With LAK, we obtain for the magnesium indium niobium oxide Mg4InNbO8 (space group F-43m, no. 216) a hole effective mass (harmonic mean over directions) of 1.083 mₑ.
With HSE12s, we obtain for Cd3AsClI2 (space group Pm) a cell volume per atom of 36 Å³/atom.
Calculations on Cd1 Mg1 S1 Se2 Zn1 (space group Cc, no. 9) with DD-r2SCANH yield a calculated band gap E_g of 3.4 eV.
With HSE03, we obtain for Pb3O4 (space group Pbam) a calculated band gap E_g of 1.7 eV. As measured, Pb3O4 (P42/mbc) has a band gap of 2.1 eV (powder, optical).